Simulation summary

InSc3Y2N6 [Cm], under biaxial strain of -2.4% in the (001) plane by SevenNet-0 (machine-learned potential) => average volume per atom 12.5 Å³ per atom
WC-type tantalum carbide [P-6m2] by DFT (PBEsol) => average volume per atom 11.3 Å³ per atom; vs experiment: TaC (Fm-3m): volume = 11.04 Å³/atom (diffraction)
ordered InTe0.5Se0.5 [R3m] by DFT-LDA => average volume per atom 30.6 Å³ per atom
NbV2N3 [P-6] by SevenNet-0 (machine-learned potential) => average volume per atom 10.4 Å³ per atom